trigonal Al₂NP (P3m1, #156), +2% equibiaxial strain in (0001); r2SCAN (remark: without LO-TO splitting); top zone-centre optical mode: 663 cm⁻¹
ZnSiN2 (P-6m2); PBE+D3(BJ) (remark: doubtful: the cell is unstable against strain in DFT); single-crystal elastic constant C11: 303.5 GPa; single-crystal elastic constant C12: 365.4 GPa; single-crystal elastic constant C13: -0.60 GPa; single-crystal elastic constant C33: 142.9 GPa; single-crystal elastic constant C44: 7.43 GPa
Bi3SbSe6 (R3m); SevenNet-0+D3(BJ) (machine-learned potential); formation enthalpy: -0.39 eV atom⁻¹
orthorhombic AgCu₃O₂ (Cmce, #64); r2SCAN+D3(BJ); computed E_g: 0.70 eV
auricupride (AuCu₃); AM05; mean density of states in a window of roughly ±0.2 eV centred on E_F: 0.256 states/eV per atom; average band velocity magnitude at E_F: 8.601 10⁵ m/s
hexagonal TaWSe₂Te₂ (P6̄m2, #187), at 6 GPa; rev-vdW-DF2; volume per atom: 21.3 A^3/atom
Ca2TiPtO6 (C2/m); PBEsol; shortest center-to-vertex distance in the Ti coordination polyhedron: 1.925 angstrom; distance from titanium to the furthest atom in its first coordination sphere: 2.013 angstrom
rhombohedral ordered RuGe₀.₂₅Si₀.₇₅ (R3, #146); PET-OMat-S (machine-learned potential); single-crystal elastic constant C44: 74.41 GPa; ν_VRH: 0.307; longitudinal sound velocity v_l (polycrystalline): 5.903 km/s; speed of sound (shear waves, polycrystal): 3.116 km/s; Debye temperature from elastic wave velocities: 434.4 K
orthorhombic ordered In₀.₅Ga₀.₅P₀.₇₅Sb₀.₂₅ (Amm2, #38); PBEsol; unit-cell parameter a: 4.085 angstrom; lattice parameter b: 8.257 angstrom; c-axis lattice parameter: 11.73 angstrom; density: 4.902 g/cm³; average distance from each atom to its closest neighbor: 2.463 angstrom
W6RhPt (P4/mmm); MACE-MPA-0 (machine-learned potential); volume per atom: 15.6 A^3/atom
rock-salt CaTe (Fm-3m); PBE+SOC; computed E_g: 1.50 eV [expt.: optical gap = 4.1 eV]
monoclinic HfPbGeSiO₈ (P2, #3); GW (G0W0@PBE); computed minimum direct energy gap: 2.663 eV
hexagonal YTiO₃ (P6₃/mmc, #194); rSCAN; mean density of states in a window of roughly ±0.2 eV centred on E_F: 0.493 states/eV per atom; spin polarization P close to the Fermi level: 60.10 %; largest atomic spin magnetic moment: 0.462 Bohr magnetons [expt.: YTiO3 (Pnma): ordered moment = 0.77 μB (powder, for Ti, low temperature, neutron diffraction)]
trigonal ScCu₂InO₄ (P3̄m1, #164); MACE-MPA-0 (machine-learned potential); volume per atom: 13.7 A^3/atom
orthorhombic TaNb₄CN₄ (Amm2, #38), at 12 GPa; LDA; computed E_g: 0.00 eV
β-FeP₄, -1.5% equibiaxial strain in (001); PBEsol; computed minimum direct energy gap: 0.990 eV [expt.: unstrained FeP4 (monoclinic, P21/c): band gap = 0.32 eV (300 K, thermal gap, twice the resistivity activation energy, resistivity vs temperature)]
W4S3Te5 (P3m1); HSE06; computed minimum direct energy gap: 0.730 eV
tetragonal Ti₅C₂N₃ (I4/mmm, #139), under biaxial strain of +1% in the (110) plane, other dimensions fixed; GFN1-xTB (tight binding); total energy per atom referenced to zero strain: 3.854 meV per atom; mean in-plane normal stress in the tension-positive convention: 5.551 GPa
trigonal AlB₂P₃ (P3m1, #156); PBE; formation enthalpy: -0.24 eV atom⁻¹
SnPt2S2Te3Se, sheet; r2SCAN; m_e*: 1.06 m0
BaPbTi2O6 (Pmm2), -0.8% biaxial strain in the (010) plane; PBE (remark: doubtful: it relaxed to a cell whose proportions differ from the given one's by over 8%); m_h* (harmonic average over directions): 1.415 m0; total energy per atom referenced to zero strain: 0.797 meV per atom; mean in-plane normal stress in the tension-positive convention: -0.966 GPa
rhombohedral Co₃NiSi₈ (R3̄m, #166), at 20 GPa; PBE; unit-cell parameter a: 3.679 angstrom; c-axis lattice parameter: 36.11 angstrom; density: 5.416 g/cm³; average distance from each atom to its closest neighbor: 2.235 angstrom; shortest center-to-vertex distance in the Si coordination polyhedron: 2.214 angstrom; distance from silicon to the furthest atom in its first coordination sphere: 2.611 angstrom
Cu2CdGeTe4 (I-4), +0.75% biaxial strain in the (110) plane; PBE; volume per atom: 29.9 A^3/atom
orthorhombic CaF₂; SevenNet-l3i5+D3(BJ) (machine-learned potential); formation enthalpy: -4.01 eV atom⁻¹ [expt.: CaF2 (Fm-3m): formation enthalpy = -290 kcal/mol (298 K)]
rhombohedral Mn₃SeO₆ (R3, #146); PET-OMat-S (machine-learned potential); volume per atom: 11.7 A^3/atom
L11 CoPt; SevenNet-0 (machine-learned potential); volume per atom: 13.7 A^3/atom [expt.: CoPt (P4/mmm): volume = 13.34 Å³/atom (diffraction)]
FeBr₂, two-dimensional (2D) nanosheet; RPBE (remark: without LO-TO splitting); top zone-centre optical mode: 212 cm⁻¹
LaZn3Si2 (P6/mmm); PBEsol; density: 6.169 g/cm³; average distance from each atom to its closest neighbor: 2.654 angstrom; unit-cell parameter a: 5.545 angstrom; c-axis lattice parameter: 3.955 angstrom; average distance from the Zn site to its 8 nearest neighbors: 2.658 angstrom
rhombohedral ScBi₂FeO₆ (R3, #146), +2% equibiaxial strain in (0001); PBEsol (remark: not the ground state; doubtful); m_e*: 3.69 m0
rhombohedral HfAlCSi (R3m, #160); PET-OMat-S (machine-learned potential); formation enthalpy: -0.27 eV atom⁻¹
trigonal NbWSe₂Te₂ (P3m1, #156), -3% equibiaxial strain in (0001); LDA; mean density of states in a window of roughly ±0.2 eV centred on E_F: 0.710 states/eV per atom
CsGeI2Br (Pmmm), +1% biaxial strain in the (001) plane; r2SCAN; m_h* (harmonic average over directions): 0.351 m0; total energy per atom referenced to zero strain: 0.983 meV per atom; mean in-plane normal stress in the tension-positive convention: 0.418 GPa